compound & symmetry & case & method & remark & result & measured \\
\hline
BeZnTe2 & P-4m2 & +1.5% biaxial strain in the (001) plane & TASK & - & calculated lowest direct band-gap energy E_dir 3.147 eV & - \\
YLa3Cd2O8 & Amm2 & - & HSE06 & - & optical absorption threshold at 10 per micron 4.944 eV; power reflection coefficient at 589 nm 13.96 %; real part of the complex refractive index at 589 nm 2.193; k at 589 nm 0.000; real part of the complex refractive index at 193 nm 2.775; k at 193 nm 1.053 & - \\
BaCu2Se2 & Pnma & +2.4% biaxial strain in the (001) plane, other dimensions held & HSE06 & - & calculated band-gap energy 1.63 eV & unstrained BaCu2Se2 (Pnma): band gap 1.8 eV (powder, 295 K, diffuse reflectance) \\
LuLaH2O2S2 & Pm & - & BLYP & doubtful & hole eff. mass (directional harmonic avg.) 0.571 m0 & - \\
Ga2AlPS3 & Cm & - & PBEsol & doubtful & average electron effective mass 0.30 m0 & - \\
Al3Cu3Ir2 & P3m1 & - & PET-OMAD-S (machine-learned potential) & - & lowest Γ-point phonon frequency excluding acoustic modes (imaginary reported as negative) 24.90 1/cm & - \\
CSe2 & Pbcn & 2 GPa & LDA & - & mean atomic volume 22.6 A^3/atom & - \\
Ni4W & I4/m & - & r²SCAN & - & ΔEf -0.06 eV/atom & - \\